Simulation summary

[r²SCAN] Ga3Rh4Mn (Fd-3m): bulk modulus B = 206 GPa
[r²SCAN] PaPt5Si (P4/mmm): ΔHf = -0.93 eV/atom
[r²SCAN+D4] Sb2Te3 (C2/m): ρ = 6.18 g cm⁻³, ΔE vs. competing phases = -32 meV/atom [experimental value: Sb2Te3 (R-3m): density = 6.44 g/cm³ (298 K)]
[the study of doping limits (r²SCAN, against HSE06's band edges)] PbSr3O4 (Fmm2): CBM energy minus n-type Fermi-level pinning energy = 1.96 eV
[r²SCAN+rVV10] Be3CsSi5P9 (P222_1): ρ = 2.87 g cm⁻³, ΔE vs. competing phases = 55 meV/atom, E_coh per atom = 4.20 eV/atom, density of states at the Fermi level = 0.11 per eV per atom
[r²SCAN] AlNb3P6O24 (R3): atomic volume = 13.8 Å3/atom
[r²SCAN] Fe3O7As (R3m): total magnetic moment per atom = 0.00 Bohr magnetons per atom
[r²SCAN] RbB5C7N4 (P3m1): total magnetic moment per atom = 0.00 Bohr magnetons per atom
[r²SCAN] Au3CuLu3CaSi4 (P6_3/mmc): atomic volume = 19.5 Å3/atom
[r²SCAN] Au3Er3Sb4 (I-43d): bulk modulus B = 90 GPa
[r²SCAN+rVV10] (150) ordered Rb0.5Li0.5BaHgSeSF surface (C2/m): surface energy γ = 0.49 J m-2
[r²SCAN+rVV10] Sr4CsN8 (Fmmm): total magnetic moment per atom = 0.00 Bohr magnetons per atom
[r²SCAN] RuYSr2O6 (P2_1/c), face: (1 1 0): overpotential for water oxidation to O₂ = 0.59 V, ΔG_O* − ΔG_OH* = 1.82 eV, OH adsorption free energy = -0.05 eV
[r²SCAN] (110) ZnIr2Ni5 surface (P4/mmm): surface energy γ = 2.40 J m-2
[r²SCAN+rVV10] Zn6SbBrO12 (R-3): total magnetic moment per atom = 0.00 Bohr magnetons per atom
[r²SCAN] Al2Cd3Si3O12 garnet: atomic volume = 10.3 Å3/atom [experimental value: volume = 10.16 Å³/atom (diffraction)]
[r²SCAN+rVV10] Zn3Cd2I8 (P2_1/m): ρ = 5.05 g cm⁻³, E_coh per atom = 2.09 eV/atom
[r²SCAN+rVV10] TiI4O12 (P-1): energy separation to the next conduction band at the CBM = 0.33 eV, minimum energy spacing between the highest and second-highest valence bands near the band edge = 0.02 eV, lowest hole effective mass in any crystal direction = 2.10 mₑ, maximum eigenvalue of the hole effective-mass tensor = 4.42 mₑ, energy separation between the VBM and the opposite-spin valence band edge = 0.00 eV, splitting between the top two valence bands at the VBM = 0.30 eV
[r²SCAN+rVV10] PbCa3Se3S (Pm-3m): hydrogenic donor binding energy = 8.6 meV, donor Bohr radius = 36.9 angstrom, total (electronic + ionic) dielectric constant ε0 for screening of a point charge = 21.1
[r²SCAN] GaNi4Ge (Pmn2_1): shear modulus G = 69 GPa, Young's modulus of elasticity = 185 GPa
[r²SCAN] InNi2Nd2 (I4_1/amd) (remark: 4f moments left out): total magnetic moment per atom = 0.00 Bohr magnetons per atom
[r²SCAN] Zr3InN5 (Cmcm): calculated lowest direct bandgap = 1.22 eV
[r²SCAN+rVV10] KTl3Cl4 (Im-3m): atomic volume = 27.1 Å3/atom
[r²SCAN] Mn15Ca8SiBP15 (P1): shear modulus G = 45 GPa, Young's modulus of elasticity = 110 GPa
[r²SCAN] PaYO4 (I4_1/amd): bulk modulus B = 210 GPa
[HSE] Al2BeZn5Cu2Se4S6 (C2): ΔHf = -0.93 eV/atom
[r²SCAN] (10-10) PtMo2N surface (P6_3/mmc): electron work function = 4.65 eV
[r²SCAN+U] CuCo7TeO32S7 (P1): ΔHf = -1.45 eV/atom
[r²SCAN+rVV10] ordered Sn0.5Ge0.5Se (R3m): total magnetic moment per atom = 0.00 Bohr magnetons per atom
[r²SCAN] Sn11RhGe4O31F (Fmm2): total magnetic moment per atom = 0.00 Bohr magnetons per atom
[GGA-PBEsol] Ta4C2As (P6_3/mmc): total magnetic moment per atom = 0.00 Bohr magnetons per atom
[r²SCAN] Ta2ZrC2 (R-3m): atomic volume = 13.5 Å3/atom